DFT (PBEsol) predicts that wakefieldite (YVO4) has a density of 4.290 g/cm³, a mean distance to the nearest neighbour of 1.806 Å, a lattice constant a of 7.108 Å, a lattice constant c of 6.246 Å and a mean distance from the Y site to its 8 nearest neighbours of 2.353 Å. In the lab, it shows a density of 4.22 g/cm³ (298 K) and a = 7.144 Å (tetragonal).
DFT (PBEsol) gives Li2CuSb (space group P6_3/mmc, hexagonal) a bulk modulus of 47 GPa.
WC gives zinc-blende HgS a volume of 26 Å³/atom. Measurements on it find a volume of 25.05 Å³/atom (diffraction).
GW (G0W0@PBE) gives NaCl-type KH a computed smallest direct gap of 6.109 eV.
DFT (LDA) predicts that LuRu2Si2 (space group I4/mmm, tetragonal) has a formation energy of -0.9 eV/atom.
PET-OMAD-S (machine-learned potential) gives α-NaCoO2 a shear modulus (Hill average) of 84.81 GPa, a Young's modulus (Hill average) of 214.5 GPa, a highest zone-centre vibration of the computed cell of 578.4 cm⁻¹, a Poisson's ratio (Hill average) of 0.265, a longitudinal speed of sound in a polycrystal of 7.219 km/s and a transverse speed of sound in a polycrystal of 4.084 km/s.
DFT (LDA) gives rock-salt CdTe (space group Fm-3m) a density of states within about 0.2 eV of the Fermi level of 0.440 states/eV per atom and a mean Fermi velocity of 6.240 10⁵ m/s.
PET-OMAD-S (machine-learned potential) gives TiSi (space group Fm-3m, cubic) a bulk modulus of 114 GPa.